Calculations on Na4BaAs2 [R-3m] with r²SCAN+D4 yield a calculated band-gap energy of 1.16 eV. With DFT-HSE06, we obtain for Ag2HgGeS4 [I-42m] an E_form of -0.31 eV/atom. Calculations on Ti2Nb2C3 [I4/mmm] (on the lattice of Ti2W2C3) with vdW-DF-cx yield a near-Fermi-level density of states (DOS, window half-width ≈ 0.2 eV) of 0.566 states/eV per atom. With DFT-HSE06, we obtain for Ba2BiInS5 [Cmc21] a cell parameter a of 4.170 Å, a length of lattice vector b of 18.48 Å, a c-axis length of 12.92 Å, a theoretical density of 5.064 g/cm³ and a mean nearest-neighbor separation of 2.683 Å. In experiments on it, a = 4.253, b = 18.252, c = 12.685 Å (293 K, diffraction, on the paper's own axes) and the density is 5.118 g/cm³ (single crystal, 293 K, X-ray density, single-crystal X-ray diffraction). Calculations on ZrCu4Al [F-43m] with HSEsol yield a calculated band-gap energy of 0.00 eV. With DFT-PBEsol, we obtain for Nb3Co2Al3 [P-62m] (on the lattice of Nb3Co2In3) a magnetic moment per atom of 0.23 Bohr magnetons per atom. With DD-RSH-CAM, we obtain for BCl [P42/nmc] (at 1.5 GPa) a calculated smallest direct gap of 5.768 eV. Calculations on La3RuZn2 [P4/mmm] (-0.8% biaxial strain in the (001) plane) with DFT-r2SCAN yield a strain along the (001) plane normal of 1.019 %. Calculations on Ca2RhPt3 [R-3m] (+6.75% shear strain between [1-100] and [0001]) with r²SCAN+rVV10 yield a calculated band-gap energy of 0.00 eV. Calculations on LiFeCl4 [I-4] with DFT-PBEsol yield a hole effective mass (harmonic mean over directions) of 2.241 m_e, a Voigt–Reuss–Hill shear modulus of 2.64 GPa, a modulus of elasticity (Hill average) of 6.49 GPa, an elastic stiffness coefficient c11 of 6.26 GPa, an elastic stiffness coefficient c12 of 0.75 GPa and an elastic stiffness coefficient c13 of 4.41 GPa. With vdW-DF-cx, we obtain for CdHg2SnTe4 [I-4] an average volume per atom of 37.5 Å³ per atom. Calculations on Ta2Si [I4/mcm] (-1.2% biaxial strain in the (110) plane) with PET-OMAD-S (machine-learned potential) (remark: without LO-TO splitting) yield a highest-frequency Γ mode without LO–TO splitting of 429 cm⁻¹. Calculations on Cs2ZnCl4F [P4/mmm] with HSE03 (remark: doubtful: the cell and its end members may not have kept one structure) yield a mixing enthalpy with respect to P4/mmm Cs2ZnF5 and P4/mmm Cs2ZnCl5 of 8.116 meV per atom. With BLYP, we obtain for Ti6SiAs [Pm-3] a near-Fermi-level density of states (DOS, window half-width ≈ 0.2 eV) of 1.654 states/eV per atom. Calculations on TaSe2 [R-3m] (+2% biaxial strain in the (0001) plane) with r²SCAN+D3(BJ) yield a strain along the (0001) plane normal of -0.820 %. Calculations on Ta2NbMo3 [P4/mmm] with HSEsol yield a calculated band-gap energy of 0.00 eV. Calculations on KLi2P [R3m] with DFT-PBEsol yield an elastic stiffness coefficient c33 of 47.55 GPa, an elastic stiffness coefficient c44 of 2.69 GPa and a VRH Poisson's ratio of 0.273. With PET-OMat-S (machine-learned potential), we obtain for C49 TiSi2 [Cmcm] (+4.5% uniaxial strain along [001]) a lowest optical-branch frequency at the BZ center (negative for an imaginary mode) of 175.6 cm⁻¹. Calculations on Ru2W3C2N3 [P-6m2] with DFT-r2SCAN yield a near-Fermi-level density of states (DOS, window half-width ≈ 0.2 eV) of 0.492 states/eV per atom, a spin polarization near the Fermi level of 29.13 % and a highest spin magnetic moment among all atomic sites of 0.816 Bohr magnetons. Calculations on CsTiO6Cl [P312] (-1.2% biaxial strain in the (0001) plane) with DFT-PBEsol yield a strain-induced change in total energy of 3.375 meV per atom and a ⟨σ_∥⟩ (tension positive) of -2.999 GPa. With r²SCAN+D3(BJ), we obtain for MgCu2HfTe4 [I-42m] an average volume per atom of 29.3 Å³ per atom. Calculations on Sr2P [I41/amd] with r²SCAN+SOC yield an average volume per atom of 41.1 Å³ per atom. Calculations on TiTaNbIr [F-43m] with DFT-PBEsol yield an elastic stiffness coefficient c44 of 86.35 GPa, a Drude plasma energy ħω_p averaged over directions of 5.103 eV, a directionally averaged resistivity–mean free path product of 9.570 10⁻¹⁶ Ω m², a VRH Poisson's ratio of 0.315, a polycrystalline P-wave velocity of 5.140 km s⁻¹ and an isotropic aggregate V_S of 2.671 km s⁻¹. Calculations on Li2CuBi [Cmcm] with DFT-PBEsol (remark: without LO-TO splitting) yield a highest-frequency Γ mode without LO–TO splitting of 360 cm⁻¹. With r²SCAN+rVV10, we obtain for MoPtS2Te2 [P3m1] a magnetic moment per atom of 0.38 Bohr magnetons per atom. Calculations on As2Se3 [C2/m] with TASK yield a calculated smallest direct gap of 1.127 eV. As measured, As2Se3 (phase not stated) has a smallest direct gap of 2.2 eV (single crystal, optical absorption and photoconduction). With DFT-PBEsol, we obtain for ZnO [P3m1] (-1.2% biaxial strain in the (0001) plane) (remark: without LO-TO splitting) a highest-frequency Γ mode without LO–TO splitting of 553 cm⁻¹. In experiments on ZnO (P63mc), the highest zone-centre phonon is 552 cm⁻¹ (the silent B1 mode, at 10 K, by inelastic neutron scattering, on a single crystal). With DFT-PBEsol, we obtain for Ba2ZrNbO6 [Fm-3m] a room-temperature resistivity of 14.8 uOhm cm. With DFT-HSE06, we obtain for Mg2BN2Cl [C2/c] an average volume per atom of 14.9 Å³ per atom. As measured, Mg2BN2Cl (Pbca) has a volume of 14.26 Å³/atom (diffraction). With PBEsol+D3(BJ), we obtain for Ga2GeSe [I-42d] (remark: doubtful) a hole effective mass (harmonic mean over directions) of 0.088 m_e. With MACE-MPA-0 (machine-learned potential), we obtain for γ-TaNO an E_form of -2.04 eV/atom. With DFT-HSE06, we obtain for SrHfF6 [R-3m] a calculated smallest direct gap of 9.026 eV.